DFT results

Within DFT (PBEsol), TaMnSi [P-62m] is found to have a volume of 13.3 Å³ per atom.

Within rev-vdW-DF2, GeBi2S4 [R-3m, #166] (lattice fixed to that of GeBi2Se4) is found to have a mean distance to the nearest neighbour of 2.707 Å and a mean distance from the S site to its 6 nearest neighbours of 2.894 Å.

Within r2SCAN+rVV10, TiS2 [P-3m1, #164] (+2.4% strain applied along the [1-100] axis) (remark: without LO-TO splitting) is found to have a highest zone-center phonon of 368 cm⁻¹.

GaIn3Sc2N6 [P4mm, #99] (-2.4% strain applied along the [001] axis) was studied in DFT (PBE), where its calculated band gap equals 0.18 eV.

Within GW (G0W0@PBE), ScMgS2I [I-4m2, #119] is found to have a calculated smallest direct gap of 3.979 eV.

Within PET-MAD-S 1.6 (machine-learned potential), In2NP [Pmc21] is found to have a bulk modulus of 92 GPa.

Within SevenNet-0 (machine-learned potential), Zn3O4 [Fd-3m, #227] is found to have a lowest optical phonon at the zone centre (negative if imaginary) of 91.48 cm⁻¹.

Within DFT (PBEsol), MgHg3Zn2O6 [P3m1] (remark: doubtful: it includes the strain energy of another functional's geometry) is found to have a formation energy of -0.99 eV per atom.

Experiment gives unstrained SiC (α, P63mc) an electron mass of 0.6 m_e (averaged effective mass). Within GFN1-xTB (tight binding), 19H-SiC [P3m1, #156] ((11-20) biaxial strain, ε∥ = +2.25%, ε⊥ = 0) is found to have an electron effective mass of 0.64 electron masses.

Ga2AlNAs2 [I-4m2] was studied in DFT (PBE), where its formation energy equals -0.18 eV per atom.

Within PET-OMAD-S+D3(BJ) (machine-learned potential), W2MoSi6 [C222] (-1% biaxial strain in the (001) plane) is found to have a volume of 12.7 Å³ per atom.

Zn2Na2CSe [P4mm, #99] (-2.4% strain applied along the [001] axis) was studied in HSE06@PBE, where its calculated band gap equals 1.32 eV.

TiZrSrBaO6 [P42/mmc, #131] was studied in AM05 (remark: doubtful: it includes the strain energy of another functional's geometry), where its energy relative to the F-43m order equals -1.756 meV/atom.

BiTlO3 [Pm-3m, #221] was studied in DFT-LDA, where its density of states within about 0.2 eV of the Fermi level equals 0.394 states/eV per atom, its shear modulus (Hill average) equals 60.11 GPa, its Young's modulus (Hill average) equals 152.9 GPa, its elastic constant C11 equals 219.0 GPa, its elastic constant C12 equals 58.16 GPa and its elastic constant C44 equals 49.39 GPa.

Within DFT (PBEsol), Fe3CoPdNi [Amm2] is found to have a density of states within about 0.2 eV of the Fermi level of 0.858 states/eV per atom, a spin polarisation near the Fermi level of -53.03 % and a largest spin moment on one atom of 2.772 μB.

Zr2Cu [I4/mcm] was studied in DFT (PBE), where its density of states within about 0.2 eV of the Fermi level equals 1.268 states/eV per atom.

BaPbSn2O6 [P4/mmm] was studied in DFT (r2SCAN) (remark: doubtful), where its calculated band gap equals 1.90 eV.

Within PET-OMAD-S (machine-learned potential), Ta3Nb2N5 [Amm2] (-1% biaxial strain in the (001) plane) is found to have a volume of 10.5 Å³ per atom.

Pt2Ni2Ga3Al3 [Pm] was studied in DFT-LDA, where its density of states within about 0.2 eV of the Fermi level equals 0.227 states/eV per atom.

Mn2AsP2 [P63/mmc, #194] was studied in rev-vdW-DF2, where its volume equals 12.9 Å³ per atom.

An isolated sheet of PtZrS2Se2 was studied in DFT (r2SCAN), where its ionization energy equals 5.94 eV.

Within DFT (r2SCAN), 1T-SnSSe (P3m1 chemical order, 50% hetero-pairs) (remark: doubtful: it includes the strain energy of another functional's geometry) is found to have an energy relative to the P3m1 order with 20% unlike pairs of 2.350 meV/atom.

Within PBE0@PBE, SSeI4 [Cmmm, #65] is found to have a calculated band gap of 2.13 eV.

TaAs2 [I4/mmm, #139] was studied in MACE-MPA-0 (machine-learned potential), where its formation energy equals -0.24 eV per atom.

In experiments on unstrained Nb2O5 (C2/c), the volume is 11.91 Å³/atom (diffraction). Within DFT (PBE), Nb2O5 [Pbam] (-1.5% biaxial strain in the (001) plane) is found to have a volume of 17.3 Å³ per atom.

Within DFT (r2SCAN), a sheet of CoBrCl is found to have an electron affinity of 5.29 eV.

A sheet of Pb2CrWTe6 was studied in DFT (r2SCAN), where its largest spin moment on one atom equals 2.768 μB.

Within DFT (PBE), TiPbSc2O6 [Pmn21, #31] is found to have an electron effective mass of 2.19 electron masses.

Within PET-OMat-S (machine-learned potential), Zn3HgCdTe5 [Cm, #8] (+3% strain applied along the [001] axis) is found to have a volume of 32.4 Å³ per atom.

Within PET-OMat-S (machine-learned potential), FeAgK2H6 [P4/mmm, #123] is found to have a formation energy of 0.01 eV per atom.

Within DFT (r2SCAN), Ge5Si11 [Pm] (+2% biaxial strain in the (010) plane, other dimensions held) is found to have a mean distance to the nearest neighbour of 2.397 Å, a shortest distance from Ge to its first shell of neighbours of 2.408 Å and a longest distance from Ge to its first shell of neighbours of 2.496 Å.

Within rSCAN, AlBN2 [P-6m2, #187] is found to have a calculated band gap of 2.88 eV.